Formula & Symmetry & System & Method & Remark & Result & experiment \\
\hline
2H-tungsten diselenide & - & - & optB88-vdW & - & calculated largest spacing between adjacent energy levels near the Fermi level 0.939 eV; calculated E_LUMO − E_HOMO 0.939 eV & band gap = 1.2 eV (indirect) \\
zinc silicate-II & - & - & HSE06@PBE & - & calculated largest spacing between adjacent energy levels near the Fermi level 4.711 eV; calculated E_LUMO − E_HOMO 4.711 eV & Zn2SiO4 (willemite, R-3): band gap = 5.4 eV \\
Ga7Te10 & R32 & neutral Te vacancy (site 2 of 5), 34-atom cell & MS2 & - & calculated largest spacing between adjacent energy levels near the Fermi level 1.010 eV; calculated E_LUMO − E_HOMO 1.010 eV & - \\
WMo3SSe7 & P3m1 & neutral S-on-Se antisite (site 2 of 7), 36-atom cell & HSE06@PBE & - & calculated largest spacing between adjacent energy levels near the Fermi level 1.124 eV; calculated E_LUMO − E_HOMO 1.124 eV & - \\
WMoS4 & P-6m2 & Ta substituting for W, 1 in 4 & vdW-DF-C09 & doubtful & calculated largest spacing between adjacent energy levels near the Fermi level 0.297 eV & undoped WMoS4 (alloy, P63/mmc): band gap = 1.4 eV (photoluminescence at ambient conditions) \\
LuGa2AlO6 & No. 146 & Zn_Al defect, 1 of 4 replaced & HSEsol & - & calculated largest spacing between adjacent energy levels near the Fermi level 4.351 eV; calculated E_LUMO − E_HOMO 0.000 eV; cell spin magnetic moment 1 μB; highest spin moment of any atom 0.127 μB & - \\
cesium tetrabromoaluminate & No. 62 & Br_i^× defect, supercell of 24 atoms & HSE & - & calculated largest spacing between adjacent energy levels near the Fermi level 2.903 eV; calculated E_LUMO − E_HOMO 1.886 eV; cell spin magnetic moment 1 μB; highest spin moment of any atom 0.495 μB & - \\
cadmium sulfide & No. 119 & +2% biaxial strain in the (001) plane & PBE0@PBE & - & calculated largest spacing between adjacent energy levels near the Fermi level 2.493 eV; calculated E_LUMO − E_HOMO 2.493 eV & unstrained CdS (P63mc): band gap = 2.42 eV (bulk) \\
ordered KI0.75Cl0.25 & No. 221 & V_Cl^× defect, supercell of 32 atoms & GGA-PBE & doubtful: the moment doesn't fit the electron count, so bands are partly filled on this k-mesh & calculated largest spacing between adjacent energy levels near the Fermi level 3.612 eV; calculated E_LUMO − E_HOMO 0.000 eV & - \\
ordered Sc0.5Ga0.5N & No. 166 & V_Ga^× defect, +1% biaxial strain in the (0001) plane (cubic {111}), 28-atom supercell & HSEsol & - & calculated largest spacing between adjacent energy levels near the Fermi level 2.176 eV; calculated E_LUMO − E_HOMO 0.000 eV; highest spin moment of any atom 0.297 μB & - \\
paraelectric antimony sulfoiodide & - & - & rVV10 & - & calculated largest spacing between adjacent energy levels near the Fermi level 1.557 eV; calculated E_LUMO − E_HOMO 1.557 eV & band gap = 1.89 eV (paraelectric orthorhombic Pnma, single crystal, 300 K, optical absorption spectroscopy) \\
beta-silicon carbide & - & Ge_Si defect, 1 of 16 replaced & GGA-PBEsol & - & calculated largest spacing between adjacent energy levels near the Fermi level 1.274 eV; calculated E_LUMO − E_HOMO 1.274 eV & undoped SiC (3C, F-43m): band gap = 2.3 eV (indirect) \\
willemite-II silicon nitride & - & V_N^× defect, supercell of 28 atoms & RPBE & - & calculated largest spacing between adjacent energy levels near the Fermi level 1.962 eV; calculated E_LUMO − E_HOMO 0.000 eV & undoped Si3N4 (amorphous): band gap = 5.0 eV (approximate value) \\
cuprite-type gold(I) oxide & - & V_O^× defect, supercell of 24 atoms & PBEsol0 & - & calculated largest spacing between adjacent energy levels near the Fermi level 2.443 eV; calculated E_LUMO − E_HOMO 2.443 eV & - \\
cubic hafnium(IV) nitride & No. 220 & - & HSE03 & - & calculated largest spacing between adjacent energy levels near the Fermi level 1.701 eV; calculated E_LUMO − E_HOMO 1.701 eV & band gap = 1.8 eV (cubic Th3P4 type, nearly direct; spectroscopy combined with theory, soft X-ray spectroscopy) \\
YSc5In2N8 & No. 160 & - & HSE03 & - & calculated largest spacing between adjacent energy levels near the Fermi level 1.497 eV; calculated E_LUMO − E_HOMO 1.497 eV & - \\
Hf2ZrSi3N8 & No. 1 & V_N^× defect (site 1 of 8), supercell of 28 atoms & HSE & doubtful & calculated largest spacing between adjacent energy levels near the Fermi level 1.024 eV & - \\
CsKAg4Cl4IBr & Pm & neutral O interstitial, 24-atom cell & GGA-PBEsol & - & calculated largest spacing between adjacent energy levels near the Fermi level 1.449 eV; calculated E_LUMO − E_HOMO 1.449 eV & - \\
low cristobalite (silica) & - & O_i^× defect, supercell of 24 atoms & PBE+D3(BJ) & - & calculated largest spacing between adjacent energy levels near the Fermi level 4.590 eV; calculated E_LUMO − E_HOMO 4.590 eV & undoped SiO2 (phase not stated): band gap = 9.0 eV (300 K) \\
ordered InGa0.5Al0.5O3 & No. 8 & - & GGA-PBE & - & calculated largest spacing between adjacent energy levels near the Fermi level 1.616 eV; calculated E_LUMO − E_HOMO 1.616 eV & - \\
wurtzite boron nitride & - & S_N defect, 1 of 18 replaced & r²SCAN+D4 & - & calculated largest spacing between adjacent energy levels near the Fermi level 4.580 eV; calculated E_LUMO − E_HOMO 0.000 eV & undoped BN (hexagonal, P63/mmc): band gap = 5.95 eV (single crystal, direct) \\
Ca2Be4As3P & P1 & Se substituting for As (site 2 of 3), 1 in 15 & PBE+D3 & - & calculated largest spacing between adjacent energy levels near the Fermi level 0.662 eV; calculated E_LUMO − E_HOMO 0.000 eV & - \\
diamond (carbon) & - & - & PBE0 & - & calculated largest spacing between adjacent energy levels near the Fermi level 6.036 eV; calculated E_LUMO − E_HOMO 6.036 eV & band gap = 5.48 eV (diamond, 0 K) \\
Ge2SiN4 & No. 6 & Ge_i^× defect, supercell of 28 atoms & HSE06@PBE & - & calculated largest spacing between adjacent energy levels near the Fermi level 2.512 eV; calculated E_LUMO − E_HOMO 2.512 eV & - \\
Hf2ZrS5Se & No. 156 & - & PBE0 & - & calculated largest spacing between adjacent energy levels near the Fermi level 1.969 eV; calculated E_LUMO − E_HOMO 1.969 eV & - \\
Mg2GeSiO6 & R3 & - & PBEsol0 & - & calculated largest spacing between adjacent energy levels near the Fermi level 7.256 eV; calculated E_LUMO − E_HOMO 7.256 eV & - \\
ScInSi2O7 & C2 & Zn substituting for In, 1 in 4 & PBE0 & - & calculated largest spacing between adjacent energy levels near the Fermi level 5.100 eV; calculated E_LUMO − E_HOMO 0.892 eV; cell spin magnetic moment 1 μB; highest spin moment of any atom 0.220 μB & - \\
K2PdC2 & No. 164 & V_Pd^× defect, supercell of 30 atoms & GGA-PBEsol & - & calculated largest spacing between adjacent energy levels near the Fermi level 1.463 eV; calculated E_LUMO − E_HOMO 1.463 eV & K2PdC2 (P-3m1): optical gap = 2.55 eV (at the absorption edge's inflection point, at an unstated temperature, by diffuse reflectance, on a powder) \\
Pb3SnTe4 & No. 123 & - & RPBE & - & calculated largest spacing between adjacent energy levels near the Fermi level 0.361 eV; calculated E_LUMO − E_HOMO 0.361 eV & - \\
SbSBr & Pnma & Pb substituting for Sb, 12.5% Pb & HSE06+D3(BJ) & - & calculated largest spacing between adjacent energy levels near the Fermi level 2.033 eV; calculated E_LUMO − E_HOMO 0.000 eV; cell spin magnetic moment 0.994 μB; highest spin moment of any atom 0.142 μB & undoped SbSBr (Pnma): band gap = 2.22 eV \\
CoZnO3 & No. 148 & - & GGA-PBE & - & calculated largest spacing between adjacent energy levels near the Fermi level 0.528 eV; calculated E_LUMO − E_HOMO 0.000 eV & - \\
ordered PbZr0.5Ti0.5O3 & No. 99 & Cl_O defect (next to 1 Zr), dopant: Cl, 16.7% & r²SCAN & - & calculated largest spacing between adjacent energy levels near the Fermi level 2.221 eV; calculated E_LUMO − E_HOMO 0.000 eV & - \\